Simulation summary

When monoclinic BeZn2SeTeS (Cm, no. 8) is calculated with optB88-vdW, the hole effective mass (harmonic mean over directions) is 0.316 m_e.

We ran PBEsol+DMFT on wurtzite-derived Zn3MoN4 ((001) plane strained biaxially by -3%) and found that its theoretical E_gap is 2.37 eV.

We ran PET-OMat-S (machine-learned potential) on rhombohedral ordered GaP0.2As0.2Sb0.6 (R3m, no. 160) and found that its formation energy from the elements is -0.18 eV atom⁻¹.

We ran PBEsol on monoclinic ordered In0.5Al0.25Ga0.25S0.5Te0.25Se0.25 (Pm, no. 6) and found that its bulk modulus is 27 GPa.

We ran MS-PBEl on rhombohedral B2PSb (R3m, no. 160) and found that its theoretical smallest direct gap is 1.824 eV.

We ran PET-MAD-S 1.6+D3(BJ) (machine-learned potential) on rhombohedral NaIBr6 (R-3, no. 148) and found that its elastic modulus C44 is 7.21 GPa, its Hill-averaged Poisson ratio is 0.302, its longitudinal wave velocity of the polycrystalline aggregate is 2.573 km/s, its transverse wave speed cT in a polycrystalline solid is 1.371 km/s and its Debye temperature ΘD from the average sound velocity is 143.8 K.

We ran TM on trigonal TiCrSe2 (P-31m, no. 162) (remark: doubtful) and found that its average volume per atom is 17.4 Å³/atom.

When tetragonal CuRh2Zn (I-4m2, no. 119) is calculated with SevenNet-0 (machine-learned potential), the softest optical mode frequency at q = 0 (negative if unstable) is 137.8 cm-1.

We ran rigid-ion Morse (force field) on orthorhombic ZrGeO4 (zirconium germanate) (Cmmm, no. 65) ([100] axis strained uniaxially by -2.25%) and found that its average volume per atom is 11.0 Å³/atom. Measurements on unstrained ZrGeO4 (I41/a) find a volume of 10.41 Å³/atom (diffraction).

When LuGaF6 (R-3) is calculated with WC, the softest optical mode frequency at q = 0 (negative if unstable) is 101.1 cm-1.

We ran HSE06 on triclinic ordered IrSn0.5Ge0.5Te4 (P-1, no. 2) and found that its near-Fermi-level density of states (DOS, window half-width ≈ 0.4 eV) is 0.358 states/eV per atom, its largest normal-mode wavenumber at the simulation cell's Brillouin-zone center is 187.3 cm-1 and its energy of mixing ΔE_mix (reference states: IrSnTe4 and IrGeTe4, both in space group C2/m) is 6.100 meV per atom.

When Ti2CuAl3 (R-3m) (+0.75% biaxial strain in the (11-20) plane) is calculated with r2SCAN, the lattice parameter a is 5.176 Å, the c is 11.94 Å, the density is 4.346 g/cc, the average nearest-neighbor distance is 2.622 Å, the shortest center-to-vertex distance in the Al coordination polyhedron is 2.483 Å and the largest Al–ligand distance in the first coordination shell is 2.588 Å.